Computed values

crystal  symmetry  case  method  remark  volume [Å³ per atom]  experimental value
molybdenum(IV) selenide  No. 187  pressure: 0.5 GPa  rev-vdW-DF2  -  22.1  -
Fe2PtAgNi4  P4/mmm  -  EAM (force field)  -  12.3  -
rock-salt lead polonide  -  -  TM  -  35.8  volume 35.77 Å³/atom (diffraction)
NiPt2Cu3  Pmmm  -  HSE06 hybrid DFT  doubtful  13.1  -
PRhTh  No. 216  -  DFT (PBEsol)  -  21.3  -
As₃Na₂Pb₄Rb₂Sb  No. 8  (001) biaxial strain, ε = +1%  r2SCAN meta-GGA  -  33.7  -
AgAlSc₄Se₈  No. 111  ε_[100] = +1.2%, uniaxial  HSE06 hybrid DFT  -  29.5  -
AlLa₂LuO₆  No. 6  ε_[001] = -1%, uniaxial  DFT (PBEsol)  -  16.2  -
Hf3PO  Cmcm  -  SevenNet-l3i5 (machine-learned potential)  -  15.8  -
Ag₂Cu₂Pt₃  No. 107  -  DFT (PBEsol)  -  14.4  -
CaGa2Se2Te2  Cccm  +3.6% biaxial strain in the (001) plane  PET-OMAD-S (machine-learned potential)  -  28.9  -
CoSb2-type iridium dinitride  -  -  r2SCAN meta-GGA  -  9.3  -
Al₅NiTaTi  No. 3  -  r2SCAN meta-GGA  -  15.0  -
Ru₇Ti₂  No. 69  -  PET-OMat-S (machine-learned potential)  -  14.8  -
LaPd4Ag  F-43m  -  HSE06 hybrid DFT  -  18.5  -
MgSiSr  No. 62  ε_[100] = +1%, uniaxial  PET-MAD-S 1.6 (machine-learned potential)  -  25.6  -
Al₃Ru₂  No. 139  (001) biaxial strain, ε = -1%  DFT (PBEsol)  -  13.3  -
Cu₅PdV₂  No. 115  -  mBEEF  -  12.3  -
BrHSeZr  No. 160  -  rev-vdW-DF2  -  19.0  -
Ge₂SSe₂Sn  No. 44  -  DFT (PBEsol)  -  22.5  -
TaNbW4Mo2  P-4m2  -  PET-OMat-S (machine-learned potential)  -  16.5  -
RhTa  No. 51  -  r2SCAN meta-GGA  -  15.6  -
Cr2PdTe6  P-31m  at 2 GPa  PET-OMat-S (machine-learned potential)  -  24.9  -
PdPt₂Se₆  No. 162  -  r2SCAN+D3(BJ)-ATM  -  20.6  -